First-principles data

When Sr2PtAl (R3m, #160) ([11-20] axis strained uniaxially by -2%) is calculated with r2SCAN, the lowest zone-center optical phonon frequency (negative if imaginary) is 65.22 cm⁻¹.
When GaAlB2N4 (R3m, #160) (biaxially strained by +1% in the (0001) plane) is calculated with HSE06, the computed direct gap Eg,dir is 5.048 eV.
When ScVO3 (R3c) is calculated with PBEsol+SOC, the magnetic moment is 0.40 μB/atom.
When SrZnO2 (P3121, #152) is calculated with vdW-DF-cx, the computed direct gap Eg,dir is 2.425 eV. When SrZnO2 (Pnma) is measured, the band gap is 3.95 eV (nanostructure, optical absorption edge).
We ran r2SCAN on AlPt (Pmma, #51) and found that its mean atomic volume is 14.4 Å3/atom.
When Ti3C2Ge (P63/mmc) (+1.6% biaxial strain in the (0001) plane) is calculated with r2SCAN, the strain perpendicular to the (0001) plane is -0.856 %.
When TiRhCo2 (P4/mmm, #123) is calculated with r2SCAN, the DOS near EF (about ±0.4 eV) is 1.121 states/eV per atom.
When RbAgS (P4/nmm, #129) is calculated with revTPSS, the mean atomic volume is 25.4 Å3/atom.
We ran revTPSS on In2Al4N5P (P3m1, #156) (constrained to the Ga2Al4N5P lattice) and found that its DOS near EF (about ±0.4 eV) is 0.063 states/eV per atom.
When CoMo3 (C2/m, #12) is calculated with PBEsol, the mean atomic volume is 14.2 Å3/atom.
When In4Al3As2Sb5 (R3m) is calculated with HISS, the mean atomic volume is 30.1 Å3/atom.
We ran r2SCAN on In2Ga2PAs3 (R3m, #160) (2 GPa) (remark: without LO-TO splitting) and found that its ω_max(Γ) is 338 cm⁻¹.
When SnTaNbO6 (Cm, #8) (biaxially strained by +0.5% in the (001) plane) is calculated with HSE06 (remark: doubtful: two programs disagree under PBEsol), the d_max from Sn to its first coordination shell is 2.982 Å.
When NiPtF6 (R-3, #148) (+1.5% (10-10) biaxial strain, out-of-plane dimension fixed) is calculated with HSE06, the computed band gap is 4.37 eV.
When AuSbSe2 (R-3m, #166) is calculated with PET-OMat-S (machine-learned potential), the lowest zone-center optical phonon frequency (negative if imaginary) is 62.44 cm⁻¹.
When Ag10PtAu (Fmmm, #69) (biaxially strained by +3% in the (100) plane) is calculated with HSEsol, the mean atomic volume is 17.2 Å3/atom.
When CaScZn4 (Pmmm, #47) (biaxially strained by -1% in the (001) plane) is calculated with PBEsol, the DOS near EF (about ±0.2 eV) is 0.567 states/eV per atom, the strain-induced change in total energy is 1.534 meV/atom and the mean in-plane normal stress in the tension-positive convention is -1.347 GPa.
We ran PBEsol on BaEu4Li (P4/mmm) and found that its lowest zone-center optical phonon frequency (negative if imaginary) is 31.71 cm⁻¹.
We ran MACE-MPA-0 (machine-learned potential) on Sr2CuSn3 (Cm, #8) and found that its formation energy from the elements is -0.46 eV per atom.
When HfThI8 (I-4m2, #119) is calculated with PBEsol, the mean atomic volume is 36.9 Å3/atom.
We ran LDA on TaTi2W3 (Amm2, #38) (remark: doubtful: it includes the strain energy of another functional's geometry) and found that its formation energy from the elements is -0.03 eV per atom.
We ran LDA on W4MoC4 (I4/m, #87) and found that its DOS near EF (about ±0.2 eV) is 0.561 states/eV per atom.
We ran SevenNet-0 (machine-learned potential) on MoN (P63/mmc) (+2.4% biaxial strain in the (11-20) plane) and found that its strain-induced change in total energy is 20.90 meV/atom and its mean in-plane normal stress in the tension-positive convention is 13.87 GPa.
We ran HSE06 on MgS (R3m, #160) and found that its computed band gap is 4.53 eV.